First-principles data

[hybrid DFT (HSE06)] Ni2Ti2GeSi in P-4m2: calculated bandgap = 0.94 eV
[DFT (r2SCAN)] Re3CN in P-3m1: calculated bandgap = 0.00 eV
[HSE06 with spin-orbit coupling] diindium triselenide in P-3m1: calculated bandgap = 0.60 eV [experimental value: In2Se3 (phase not stated): band gap = 1.3 eV (indirect, bulk)]
[hybrid DFT (HSE06)] ErTlSe2 in R-3m (remark: 4f levels left out): calculated bandgap = 1.62 eV
[hybrid DFT (HSE06)] 2H-barium cobaltate: calculated bandgap = 2.59 eV
[hybrid DFT (HSE06)] KBaP in Pnma: calculated bandgap = 1.63 eV
[hybrid DFT (HSE06)] caesium magnesium fluoride in P63/mmc: calculated bandgap = 8.74 eV
[DFT (r2SCAN)] Y3NaSe4 in Pm-3m: calculated bandgap = 0.00 eV
[hybrid DFT (HSE06)] AlBe4KAsP3 in Imm2: calculated bandgap = 1.01 eV
[hybrid DFT (HSE06)] HgCuK2SiAs3 in Pm: calculated bandgap = 0.73 eV
[DFT (r2SCAN)] Zn2Pt4TaTi in P4/mmm: calculated bandgap = 0.00 eV
[hybrid DFT (HSE06)] Al4Cu4Si7P12Se4 in P-4: calculated bandgap = 1.79 eV
[r2SCAN+U] barium cuprate in Cmcm: calculated bandgap = 1.63 eV
[hybrid DFT (HSE06)] thallium bismuth ditelluride in P63/mmc (remark: without spin-orbit coupling): calculated bandgap = 0.94 eV
[r2SCAN+rVV10] HgTe3 in Im-3m: calculated bandgap = 0.00 eV
[DFT (r2SCAN)] TiHf5Ba6O18 in Cmmm: calculated bandgap = 3.13 eV
[GW (G0W0@r2SCAN)] BeB2CN4 in I-42m: calculated bandgap = 6.33 eV
[DFT (r2SCAN)] ruthenium ditelluride in P-31m: calculated bandgap = 0.34 eV [experimental value: RuTe2 (phase not stated): band gap = 0.25 eV (thermal gap)]
[hybrid DFT (HSE06)] SnTiO3 in R-3: calculated bandgap = 2.58 eV [experimental value: band gap = 1.82 eV (powder, diffuse reflectance)]
[DFT (r2SCAN)] Cu16O7 in I-43m: calculated bandgap = 1.22 eV
[hybrid DFT (HSE06)] Zn2Pt2SnO8 in Pnnm: calculated bandgap = 2.76 eV
[DFT (r2SCAN)] Ta7Cu6LuO22 in R-3: calculated bandgap = 1.71 eV
[DD-RSH-CAM with spin-orbit coupling] KIO3 in R3c: calculated bandgap = 5.40 eV [experimental value: KIO3 (P1): optical gap = 4.02 eV (single crystal, 298 K, optical absorption edge)]
[r2SCAN+rVV10] Pb2PoTe in Fd-3m: calculated bandgap = 0.77 eV